| crystal | symmetry | case | functional | volume [Å^3/atom] | experiment |
|---|---|---|---|---|---|
| Pt4GeSi3 | Pm | +2.4% [100] uniaxial strain | DFT (PBE) | 16 | - |
| Ag3Sb | Pmm2 | - | DFT (PBEsol) | 19 | volume = 18.93 Å³/atom (diffraction) |
| GaIn2Sb3 | P3m1 | - | PBE+D4 | 33 | - |
| α-silicon nitride | - | +2.4% [0001] uniaxial strain | DFT (PBE) | 11 | unstrained Si3N4 (P31c): volume = 10.49 Å³/atom (diffraction) |
| Al3Cu2Ir | Cmmm | (001) biaxial strain, ε = +2.4% | DFT (r2SCAN) | 13 | - |
| Pb2Ti2Ca | P4/nmm | - | SevenNet-0 (machine-learned potential) | 27 | - |
| NbTiSr2O6 | P4/mmm | +1.6% [110] uniaxial strain | PET-MAD-S 1.6 (machine-learned potential) | 13 | - |
| InRbH2O2 | Amm2 | - | rev-vdW-DF2 | 16 | - |